Compound, Space group, experiment, Theory, Remark, Result
K₂₂Ga₆Te₇, Fm3̄m, -, DFT-r2SCAN, the magnetic order is undecided, total magnetic moment per atom 0.06 μ_B/atom
ordered Ga₀.₂₅Al₀.₇₅N, Cm, "Ga0.25Al0.75N (alloy, wurtzite, P63mc): band gap = 5.25 eV (film, 300 K, deep-UV photoluminescence)", G0W0 from r2SCAN, -, calculated QP gap at the G0W0 level 5.54 eV